First-principles data

In6HgTe4 (P-1, #2) was studied in r2SCAN+rVV10, where its volume equals 30.4 Å³/atom.
Within r2SCAN+rVV10, tin monotelluride (Pnma, #62) is found to have a volume of 32.2 Å³/atom. In experiments on SnTe (Fm-3m), the volume is 31.11 Å³/atom (diffraction).
Ni2Fe (Cmmm, #65) was studied in r²SCAN, where its volume equals 10.9 Å³/atom.
Within SCAN, GaBa3Te4I (I4/mcm, #140) is found to have a volume of 37.4 Å³/atom.
Within r2SCANh, WSc2O6 (P2/c, #13) is found to have a volume of 11.2 Å³/atom.
ScBiTe3 (Pnma, #62) was studied in r2SCAN+rVV10, where its volume equals 32.9 Å³/atom.
Within r²SCAN, HoScNi (Pnma) is found to have a volume of 20.5 Å³/atom.
Within r2SCAN+D4, vanadium(IV) oxide (P4/nmm, #129) is found to have a volume of 10.2 Å³/atom. When VO2 (P21/c) is measured, the volume is 9.84 Å³/atom (diffraction).
Within HSE06+D3, GeTe2Se2S6O18F6 (P-1, #2) is found to have a volume of 16.6 Å³/atom.
Within HSE, ordered GeAs0.5P0.5 (R3m, #160) is found to have a volume of 25.3 Å³/atom.
HgPd4Pm (F-43m, #216) was studied in r²SCAN, where its volume equals 18.2 Å³/atom.
V2SiO5 (Fddd, #70) was studied in r2SCANh, where its volume equals 11.1 Å³/atom.
Al2LiAsS2 (I-4m2, #119) was studied in r²SCAN, where its volume equals 20.7 Å³/atom.
Sr9As4O3 (Cmc21, #36) (spin-unpolarized) was studied in r2SCANh, where its volume equals 27.1 Å³/atom.
Within r²SCAN, GaGe2Si4As (R3m) is found to have a volume of 21.4 Å³/atom.
MoInS3 (P312, #149) was studied in rev-vdW-DF2, where its volume equals 21.4 Å³/atom.
Within r²SCAN, ordered K0.5Na0.5Sn0.5Si1.5As3 (P-1, #2) is found to have a volume of 25.8 Å³/atom.
Within r²SCAN, VNb3Al8Li4N16 (P21, #4) is found to have a volume of 11.2 Å³/atom.
Al2GaFeMg2O8 (P2221, #17) was studied in r2SCAN+U, where its volume equals 10.0 Å³/atom.
Ga8Co5 (P4/mmm, #123) was studied in r²SCAN, where its volume equals 13.8 Å³/atom.
Within r²SCAN, Be2GeO4 (I-42m, #121) is found to have a volume of 9.1 Å³/atom.
Within r²SCAN, Au3Pt9Zr9Y3Sb16 (R3m, #160) is found to have a volume of 24.8 Å³/atom.
CaCd2O6 (Pbca, #61) was studied in r2SCAN0, where its volume equals 12.5 Å³/atom.
Within r²SCAN, Al2Ga2Os4Ge3 (P-4c2, #116) is found to have a volume of 14.8 Å³/atom.